Computed values

| Formula | Space group | System | Functional | Remark | Result | measured |
|---|---|---|---|---|---|---|
| CoNiCu | P3m1 | neutral Ni-on-Co antisite, 27-atom cell | PBE | - | mean radial shift ⟨Δr⟩ of the defect's first neighbours (negative if inward) 0.004 Å; maximum change in position of a host atom 0.011 Å | - |
| Ga6Te3Se2S | - | sheet | r2SCAN | - | maximum zone-centre phonon frequency ω_max of the modelled cell 300.1 1/cm | - |
| ilmenite (TiFeO3) | - | (0001) face, t_film = 9.2 Å | PET-OMat-S (machine-learned potential) | - | surface energy 0.65 J/m² | - |
| ordered Ge0.5Si0.5C | R3m | neutral interstitial C (C_{i}), 28 atoms per supercell | PBEsol | - | calculated maximum gap around the Fermi energy 0.891 eV; calculated occupied-unoccupied gap 0.000 eV | - |
| TaVN2 (tantalum vanadium nitride) | P-6m2 | - | r2SCAN | doubtful | density of states N(E) averaged over approximately EF ± 0.2 eV 0.061 states/eV per atom | - |
| tungsten disulfide | P63/mmc | 2D sheet, 1-layer slab | PBE+SOC | - | electron affinity (EA) 3.86 eV | WS2 (R3m): electron affinity = 3.62 eV (film, 1 layer, inverse photoemission with UPS) |
| InGa2AsSb2 | I-4m2 | Sn substitutional on In (SnIn), sublattice concentration 1/5 | r2SCAN | - | calculated occupied-unoccupied gap 0.000 eV | - |
| Li8Ag4Bi3Sb (lithium silver bismuth antimonide) | P-43m | - | r2SCAN | - | theoretical density 6.679 g cm⁻³; nearest-neighbor distance averaged over all atoms 2.892 Å; a-axis length 6.748 Å; mean separation ⟨d⟩ between bismuth and its 8 closest neighbors 2.939 Å; mean separation ⟨d⟩ between antimony and its 8 closest neighbors 2.871 Å | - |
| ordered Ga0.375Al0.625As0.5Sb0.5 | P3m1 | - | PET-OMat-S (machine-learned potential) | - | incompressibility 52 GPa | - |
| titanium(0001) | P6/mmm | t_film = 15.8 Å | spline MEAM (force field) | - | surface energy 1.98 J/m² | Ti (P63/mmc): mean surface energy = 1.7 J/m² |
| TaNb2C3 (tantalum niobium carbide) | Immm | (001) face, t_film = 9.5 Å | PBE | - | nearest-neighbor distance averaged over all atoms 2.171 Å; film thickness (nucleus to nucleus) 7.927 Å; minimum interatomic distance 2.098 Å | - |
| BiSbTeSe2 | - | 2D sheet | r2SCAN | doubtful: it includes the strain energy of another functional's geometry | E_mix (reference: BiSbTe3 and BiSbSe3 sheets of the same type) 16.61 meV per atom | - |